Compound	Symmetry	System	experiment	Functional	Remark	Result
ordered AsSe₀.₅S₀.₅	P1	-	-	rev-vdW-DF2	-	magnetic moment 0.00 μB per atom
TaScNiO₅	Cmc2₁	-	-	DFT (PBE)	-	calculated energy band gap 0.83 eV
Co₈Ge	R3̄	-	-	r2SCAN meta-GGA	-	ΔHf 0.01 eV per atom
CrAs2O7	P1	element: Cr	-	PBEsol+U+V	-	mean U_LR 7.54 eV; mean linear-response V (metal–ligand) 1.45 eV; d-orbital contribution to the valence band maximum from PBEsol+U+V 3 %
SbNS₂Cl₆	Immm	-	-	HSE06 hybrid DFT	-	calculated smallest direct gap 2.62 eV
Mn3FeIr6	I4/mmm	-	-	r2SCAN meta-GGA	-	ΔHf -0.29 eV per atom
KCeGa8	Cmmm	-	-	r2SCAN meta-GGA	-	maximum atomic magnetic moment μ_max 1.07 μ_B; volume magnetization μ0M 0.00 T; Fermi-level spin polarization magnitude 0.0 %; E(lowest non-FM order) − E(FM) -23 meV per magnetic atom
Bi₃ZnSm₅	P6₃/mcm	-	-	DFT (PBEsol)	-	Hubbard-I promotion energy of an f electron into empty conduction states 5.4 eV
Cu₃Ti₂	P4/nmm	-	formation enthalpy = -46.8 kJ/mol (calorimetry)	DFT (PBE)	-	ΔHf -0.13 eV per atom
AuRbTe₂	P4/mbm	-	-	r2SCAN+rVV10	-	bulk modulus 22 GPa
AgCsH₂	R3̄c	-	-	r2SCAN meta-GGA	-	cell volume per atom 23.7 Å³ per atom
Ag₂SrO₄	Cmmm	-	-	r2SCAN meta-GGA	-	magnetic moment 0.00 μB per atom
beryllium molybdate	C222₁	-	-	r2SCAN+U	-	magnetic moment 0.00 μB per atom
CoBiAsO₆	P1	-	-	r2SCAN+U	the magnetic order is undecided	maximum atomic magnetic moment μ_max 0.88 μ_B; volume magnetization μ0M 0.11 T; E(lowest non-FM order) − E(FM) 0.0 meV per magnetic atom
ordered K₀.₅Li₀.₅F	I4̄2d	-	-	r2SCAN0	-	cell volume per atom 13.6 Å³ per atom
LiNH₃Br	Pmn2₁	-	-	r2SCAN+rVV10	-	calculated smallest direct bandgap minus fundamental bandgap of an isolated layer 0.00 eV; IP of the freestanding monolayer 5.62 eV; vacuum level offset ΔE_vac between the two sides of an isolated layer 0.00 eV; calculated band gap shift of the free-standing single layer relative to the bulk -0.30 eV; total magnetic moment per area of an isolated single layer 0 μB per nm²
RaMn2ReO6	P1	-	-	r2SCAN meta-GGA	-	ΔHf -2.09 eV per atom
AlLaAg₂S₄	I4̄2m	-	-	r2SCAN+rVV10	-	magnetic moment 0.00 μB per atom
CaAu2Ge2	I4/mmm	-	-	DFT (PBE)	-	magnetic moment 0.00 μB per atom
MnBrCl	P212121	-	-	r2SCAN+U+rVV10	-	maximum altermagnetic spin splitting 0.33 eV; mean altermagnetic band splitting 0.055 eV; energy gain of the most stable altermagnetic configuration over the lowest non-altermagnetic one 13.2 meV per magnetic atom
Rb2PdAu2(CN)4	P-1	-	-	r2SCANh	-	cell volume per atom 20.5 Å³ per atom
Mn₃NaO₆	P1	-	-	DFT (PBE)	-	ΔHf -1.69 eV per atom
LiV2O5	P4/nmm	-	-	r2SCAN+U	-	magnetic moment 0.00 μB per atom
RuThSe₃	Pnma	-	-	r2SCAN+rVV10	-	ρ 8.81 g cm⁻³; formation energy ΔEcp relative to the most competing phases 107 meV per atom; cohesion energy 5.51 eV per atom